First-principles data

r2SCAN meta-GGA run on alpha-PbO2-type CaCl₂ finished: atomic volume = 27.8 Å3/atom; vs experimental value: CaCl2 (Pnnm): volume = 28.09 Å³/atom (diffraction)
r2SCAN meta-GGA run on Cr₂ThSi₂C [P4/mmm] (remark: the magnetic order is undecided) finished: largest site-resolved magnetic moment = 1.40 Bohr magnetons, volume magnetization μ_0M = 0.00 T, magnitude of the spin polarization at the Fermi level = 0.00 %, E(lowest non-FM order) − E(FM) = -1 meV per magnetic atom
r2SCAN meta-GGA run on V4MnNiIrSn [Pmm2] finished: density = 9.18 g/cm^3, decomposition energy (negative if stable) = 155 meV per atom, cohesive energy = 4.85 eV/atom, density of states at the Fermi level = 0.78 per eV per atom
r2SCAN meta-GGA run on NbGe₆ [Cmcm] finished: ΔE_f = -0.02 eV/atom